First-principles data

SnPb4SSe4 (I4mm), -0.5% uniaxial strain along [100]
functional: rev-vdW-DF2
volume: 28.4 Å³/atom

LiCoF4 (P21/c), -1% uniaxial strain along [100]
functional: GGA-PBE
remark: not the ground state
volume: 11.2 Å³/atom
lab value: unstrained LiCoF4 (P21/c): volume = 10.61 Å³/atom (diffraction)

PdNiGe₂ (Pmn2₁, no. 31), biaxially strained by +0.75% in the (001) plane
functional: r²SCAN
distance from palladium to the furthest atom in its first coordination sphere: 2.927 Å
strain component in the direction normal to (001): -0.840 %

Si₈GeCSn₆ (Cm, no. 8), +2.4% axial strain along [001] at fixed cross-section
functional: GGA-PBE
mean nearest-neighbour (NN) spacing: 2.385 Å
shortest bond length from C to its first coordination sphere: 2.022 Å
distance from carbon to the furthest atom in its first coordination sphere: 2.366 Å